DFT results

With PBE+D3(BJ), we obtain for Se5Te [C2, monoclinic] (-3% biaxial strain in the (010) plane) a ΔE vs. the undeformed cell of 11.70 meV atom⁻¹ and a mean in-plane stress σ∥ (positive = tensile) of -2.497 GPa.

With r2SCAN meta-GGA, we obtain for SnTi3S8 [P-4] (remark: doubtful: it includes the strain energy of another functional's geometry) a formation enthalpy of -1.0 eV atom⁻¹.

Calculations on Ba2AgAuBi2 [P-6m2, hexagonal] with r2SCAN meta-GGA (remark: without LO-TO splitting) yield an ω_max(Γ) of 125 1/cm.

Calculations on Li2GeS3 [Cc] with DFT (PBEsol) yield an average nearest-neighbor distance at the 4-coordinate Li site of 2.422 Å.

With MACE-MPA-0 (machine-learned potential), we obtain for zirconium silicon selenide (ZrSiSe) [P4/nmm, tetragonal] (on the lattice of ZrSiS) a polycrystalline shear modulus in the Voigt-Reuss-Hill approximation of 117.4 GPa, an E_VRH of 296.8 GPa, an elastic stiffness constant C11 of 352.6 GPa, an elastic stiffness constant C12 of 162.8 GPa, an elastic stiffness constant C13 of 133.6 GPa and an elastic stiffness constant C33 of 327.5 GPa.

With GW (G₀W₀@PBEsol), we obtain for vacancy-ordered double perovskite cesium hexachlorotitanate (at 3 GPa) a computed Eg of 4.6 eV. As measured, Cs2TiCl6 (Fm-3m) has an optical gap of 2.54 eV (film, optical absorption onset).

With PET-OMAD-S (machine-learned potential), we obtain for B2NP [R3m, rhombohedral] (+0.75% biaxial strain in the (0001) plane) a lowest ω_opt(Γ) (< 0 if imaginary) of 290.9 1/cm.

With DFT (PBE), we obtain for MnGeO3 [R3c] (-3.6% biaxial strain in the (0001) plane) an out-of-plane strain normal to (0001) of 3.398 %.

Calculations on ordered Sn0.75Si0.25O2 [R-3, rhombohedral] (+1% biaxial strain in the (0001) plane, other dimensions held) with DFT (PBEsol) yield an average nearest-neighbor distance ⟨dNN⟩ of 1.921 Å, a d_min(Si–first shell) of 1.846 Å and a longest Si–X distance (X = first-shell neighbor) of 1.846 Å.

Calculations on a free-standing 2D crystal of ordered AlSe0.5S0.5 with DFT (PBE) (remark: doubtful) yield an electron affinity of 4.2 eV.

Calculations on a sheet of MoO3 (+0.75% biaxial strain in its plane) with DFT (PBEsol) (remark: doubtful) yield a CBM effective mass of 0.64 m_0.

With HSE06 hybrid DFT, we obtain for CeOS [F-43m, cubic] a computed Eg of 2.3 eV.

With GFN1-xTB (tight binding), we obtain for ordered Sn0.625Ge0.375 [P-43m, cubic] a compression modulus of 63 GPa.

With DFT (PBEsol), we obtain for Cu2CdTiTe4 [I-42m, tetragonal] (-1% uniaxial strain along [110]) (remark: doubtful: the gap is so narrow that the bands may be inverted) a CBM effective mass of 0.71 m_0.

Calculations on ordered MoSe0.75Te1.25 [Pm, monoclinic] with GLLB-SC (remark: doubtful) yield a CBM effective mass of 0.53 m_0.

Calculations on HfWO5 [I4mm, tetragonal] with PET-OMat-S+D3(BJ) (machine-learned potential) (remark: without LO-TO splitting) yield an ω_max(Γ) of 1003 1/cm.

With MS2, we obtain for Te2MoO9 [P-3m1] (remark: doubtful: it includes the strain energy of another functional's geometry) a formation enthalpy of -1.2 eV atom⁻¹.

With DFT (PBEsol), we obtain for La4Mn3RuSi4 [Pmm2, orthorhombic] a volume of 20 A^3/atom.

With r2SCAN meta-GGA, we obtain for LaIn2SiGe [I4mm] (remark: doubtful: it includes the strain energy of another functional's geometry) a formation enthalpy of -0.3 eV atom⁻¹.

Calculations on AgCuCl2 [P4/mmm, tetragonal] with DFT (PBE) yield an a-axis length of 3.831 Å, a lattice constant c of 5.407 Å, a density of 5.071 g/cm³ and an average nearest-neighbor distance ⟨dNN⟩ of 2.704 Å.

With rev-vdW-DF2, we obtain for PbGeSSe [Pmn21, orthorhombic] a computed minimum direct energy gap of 0.454 eV.

With PBE+D3(BJ), we obtain for Bi2Te2Se [R-3m, rhombohedral] (-3% biaxial strain in the (0001) plane) a volume of 31 A^3/atom.

With PET-OMat-S (machine-learned potential), we obtain for CuO [P42/mnm] (remark: doubtful: the cell is unstable against strain in DFT) an elastic stiffness constant C44 of 0.71 GPa and a ν_VRH of 0.464. As measured, CuO (C2/c) has a Poisson's ratio of 0.31 (polycrystal, measured elastic data extrapolated to full density).

Calculations on La2O3 [P6/mmm] with MACE-MPA-0 (machine-learned potential) yield a formation enthalpy of -3.4 eV atom⁻¹. Measurements on La2O3 (A-type (hexagonal), P-3m1) find a formation enthalpy of -1793 kJ/mol (298.15 K, combustion calorimetry).